Computed values

Within r²SCAN, Ir6ZnGa4Al [P4mm] is found to have a bulk modulus B$_0$ of 246 GPa.

Within r²SCAN, ScHf4N5 [R-3m] is found to have a bulk modulus B$_0$ of 267 GPa.

Within r2SCAN+rVV10, MgHgSi2P4 [I-4] is found to have a bulk modulus B$_0$ of 84 GPa.

bixbyite In$_2$O$_3$ was studied in r²SCAN, where its bulk modulus B$_0$ equals 169 GPa. In the lab, In2O3 (Ia-3) shows a bulk modulus of 184 GPa (powder, synchrotron XRD in diamond anvil cell at room temperature).

DyHf15C16 [Im-3m] was studied in r²SCAN, where its bulk modulus B$_0$ equals 237 GPa.

Ba3Ga2O6 [I4/mmm] was studied in r²SCAN, where its bulk modulus B$_0$ equals 107 GPa.

Within r2SCAN+rVV10, Hf$_{10}$Ta$_2$Be$_4$HgSi$_8$Te$_4$ [P2/m, monoclinic] is found to have a bulk modulus B$_0$ of 51 GPa.

NbPtAl [Cmcm, orthorhombic] was studied in r²SCAN, where its bulk modulus B$_0$ equals 212 GPa.

Within r²SCAN, Ni4Cu2Be3Si3 [P-3m1] is found to have a bulk modulus B$_0$ of 199 GPa.

TlGa$_9$(OH)$_{10}$F$_{20}$ [P-1, triclinic] was studied in r²SCAN, where its bulk modulus B$_0$ equals 72 GPa.

Within r²SCAN, Na$_2$P [P-6m2, hexagonal] is found to have a bulk modulus B$_0$ of 27 GPa.

Ti3Si5Sb [Pmmn] was studied in r²SCAN, where its bulk modulus B$_0$ equals 130 GPa.